Ba1 Hg1 (space group Pm3̄m, #221); PBE; volume: 37.2 Å³ per atom
CsCaPO4 (space group P63); r2SCAN; volume: 19.3 Å³ per atom
Cd1 Cl2 (space group P3̄m1, #164); r2SCAN+D4; volume: 25.1 Å³ per atom [observed: Cd1 Cl2 (R-3m): volume = 24.94 Å³/atom (diffraction)]
Br2 O1 Th1 (space group R3m, #160); r2SCAN+rVV10; volume: 25.1 Å³ per atom
Sn1 Th1 Zr1 (space group I4/mmm, #139); r2SCAN+rVV10; volume: 27.3 Å³ per atom
Ba1 Hg1 O2 (space group R3̄m, #166); r2SCAN+rVV10; volume: 23.4 Å³ per atom [observed: Ba1 Hg1 O2 (P6322): volume = 20.59 Å³/atom (diffraction)]
Cs1 Ni2 Si2 (space group I4/mmm, #139); PBE; volume: 22.7 Å³ per atom
Ca1 Cl1 Cu1 O1 (space group Cmcm, #63); r2SCAN; volume: 19.8 Å³ per atom
Ba1 N2 Sn1 (space group I4̄2d, #122); r2SCAN; volume: 18.5 Å³ per atom
VGa2 (space group I41/amd); r2SCAN; volume: 14.7 Å³ per atom
In2 Li2 O5 Zn1 (space group Cm, #8); r2SCAN; volume: 10.6 Å³ per atom
Au2WTe4 (space group I-42m); r2SCAN+rVV10; volume: 30.1 Å³ per atom